γ-dicalcium silicate [Pnma] | r2SCAN+rVV10 | incompressibility: 102 GPa; vs experimental value: Ca2SiO4 (P21/c): bulk modulus = 103 GPa (powder)
tetragonal ordered Mg0.75Zn0.25Te [I-42m], temperature: 300 | Boltzmann equation in r2SCAN+rVV10 | r²SCAN+rVV10 κl,avg at T = 300 K: 10.94 W m⁻¹ K⁻¹ | κ_lat along the lowest-conductivity axis (T = 300 K, BTE, r²SCAN): 10.80 W m⁻¹ K⁻¹ | anisotropy factor κ_lat(max)/κ_lat(min) at T = 300 K from the BTE with the r2SCAN meta-GGA: 1.02 | r2SCAN Boltzmann-equation mean phonon linewidth relative to frequency at 300 K: 0.90 % | proportion of κL due to wave-like phonon tunnelling at 300 K (Boltzmann equation, r2SCAN): 1.00 %